Simulation summary

Formula  Symmetry  Case  Method  Volume [Å³/atom]  experiment
ordered MoSb₀.₅P₀.₅  Pmn2₁  -  PET-MAD-S 1.6 (machine-learned potential)  17.0  -
Cd₃CaO₄  Pm-3m  -  r2SCAN+D3(BJ)  13.0  -
SrPt2  Fd-3m  -  optPBE-vdW  20.6  -
θ-Al₂O₃  C2/m  under uniaxial strain of -1.5% in the [010] direction  MS-B86bl  9.5  unstrained Al2O3 (C2/m): volume 9.37 Å³/atom (diffraction)
chalcopyrite InAgSe₂  I-42d  under uniaxial strain of -4.5% in the [110] direction  DFT-PBEsol  26.9  unstrained InAgSe2 (I-42d): volume 27.00 Å³/atom (diffraction)
ordered In₀.₈Al₀.₂Sb  I-4m2  -  DFT-PBEsol  33.5  -
TlCuMg₄  I422  -  r2SCAN+rVV10  20.7  -
wurtzite GaP  P63mc  +2.4% biaxial strain in the (10-10) plane  DFT (LDA)  20.7  unstrained GaP (F-43m): volume 20.24 Å³/atom (diffraction)